Calculations on ZnO (+1.2% (0001) biaxial strain) with rigid-ion Morse (force field) yield a mean atomic volume of 11.7 Å^3/atom. As measured, unstrained ZnO (P63mc) has a volume of 11.90 Å³/atom (293 K, diffraction).
Calculations on Ca2PI (R-3m) (at 4 GPa) with optB88-vdW yield a mean atomic volume of 26.8 Å^3/atom. Measurements on Ca2PI (R-3m) at ambient pressure find a volume of 29.75 Å³/atom (diffraction).